DFT results

Within rMS-RPBEl, monoclinic Hg3Zn3Se4Te2 (space group Cm) (at 1.5 GPa) (remark: doubtful: the gap is so narrow that the bands may be crossed or inverted) is found to have a theoretical energy gap of 0.1 eV. Within r2SCAN, ZrPd2Al (space group Immm) is found to have a DOS within ~0.4 eV of E_F of 0.550 states/eV per atom and a highest phonon frequency at q = 0 for the cell used in the calculation of 280.7 cm^-1. orthorhombic TaTi3Si2Ge2 (space group Pmmm) was studied in r2SCAN+SOC, where its DOS within ~0.2 eV of E_F equals 0.546 states/eV per atom. Within r2SCAN, tetragonal Li2Be2PBi (space group P4mm) is found to have a ΔE_f of -0.3 eV per atom. Within r2SCAN, monoclinic In3AlN2SbP (space group Cm) is found to have a DOS within ~0.4 eV of E_F of 0.083 states/eV per atom, a G_H of 32.84 GPa, a Young's modulus (Voigt–Reuss–Hill average) of 87.00 GPa, a highest phonon frequency at q = 0 for the cell used in the calculation of 660.9 cm^-1, a ν (Hill average) of 0.325 and a v_L (polycrystal) of 4.782 km s⁻¹. Within SevenNet-l3i5 (machine-learned potential), orthorhombic ordered Zr0.5Ti0.5RuN2 (space group Pmmm) (remark: without LO-TO splitting) is found to have a highest optical phonon frequency at Γ of 480 cm^-1. PbTe (space group P63/mmc) was studied in LDA, where its cell volume per atom equals 33 A^3/atom. As measured, PbTe (Fm-3m) has a volume of 33.36 Å³/atom (120 K, diffraction). Within HSEsol, monoclinic Zr3S5Se (space group Cm) is found to have a theoretical minimum vertical band gap of 1.581 eV. rhombohedral TiTa4 (space group R-3m) was studied in PBEsol, where its cell volume per atom equals 17 A^3/atom. Within PBEsol, orthorhombic BaGa2Al4 (space group Cmmm) is found to have a K_0 of 55 GPa. Within rVV10, tetragonal ordered TiNbSe0.75S0.25 (space group I4mm) is found to have a DOS within ~0.4 eV of E_F of 0.685 states/eV per atom, a G_H of 42.13 GPa, a Young's modulus (Voigt–Reuss–Hill average) of 104.8 GPa, a highest phonon frequency at q = 0 for the cell used in the calculation of 301.2 cm^-1, an enthalpy of mixing ΔH_mix from the P4/nmm end members TiNbSe and TiNbS of 2.627 meV atom⁻¹ and a ν (Hill average) of 0.244. Within PBEsol, trigonal In4NAs2Sb (space group P3m1) is found to have a minimum optical phonon frequency ω_min at the Γ point (imaginary modes negative) of 25.92 cm^-1. TaSiP2 (space group Amm2) was studied in PBEsol, where its ν (Hill average) equals 0.291, its v_L (polycrystal) equals 5.735 km s⁻¹, its transverse wave speed c_T in a polycrystalline solid equals 3.111 km s⁻¹ and its Debye temperature derived from elastic moduli equals 416.1 K. rhombohedral ordered Hf0.5Zr0.5Ge (space group R-3m) was studied in PET-MAD-S 1.6 (machine-learned potential), where its K_0 equals 116 GPa. monoclinic Ga2Si2O7 (space group C2/m) was studied in HSE06, where its mean distance between the gallium site and the 6 closest atoms equals 2.018 Å. monoclinic K2SnSeTe (space group P2_1/m) was studied in PBEsol, where its K_0 equals 15 GPa.